Task: estimate the revPBE+D3(BJ) result for rhombohedral Li2Ag2Cl3Br(11-20) surface [R3m, rhombohedral] (7.6 Å slab).
Answer: IP 5.96 eV

Task: estimate the HSE06@PBE result for a sheet of monoclinic WMoS2Te2 [Cm, monoclinic] (2 layers thick) (remark: doubtful).
Answer: IP 3.38 eV

Q: What does PBE+D3 give for orthorhombic SrI2(1 0 0) surface [Pnma, orthorhombic] (6.3 Å slab)?
A: The IP is 6.41 eV.

Task: estimate the HSE06 result for a sheet of orthorhombic Sb2Se3 [Pnma, orthorhombic] (2 layers thick).
Answer: IP 5.33 eV
In the lab, Sb2Se3 (orthorhombic, Pbnm setting, Pnma) shows an ionisation energy of 5.13 eV ((100) face, XPS valence band edge and secondary electron cut-off).

Q: What does HSE06@PBE give for a (1 1 0) slab of elpasolite (K2NaAlF6) (5.7 Å slab)?
A: The IP is 9.14 eV.

Task: estimate the revPBE+D3(BJ) result for monoclinic Sr2CN2Cl2(0 1 0) surface [C2/m, monoclinic] (4.2 Å slab).
Answer: IP 5.11 eV

Task: estimate the PBEsol result for the (11-20) surface of K4ZnAs2 [R-3m] (8.5 Å film).
Answer: IP 2.89 eV

Task: estimate the PBE result for rhombohedral CdZnS2(11-20) surface [R3m, rhombohedral] (4.0 Å slab).
Answer: IP 6.09 eV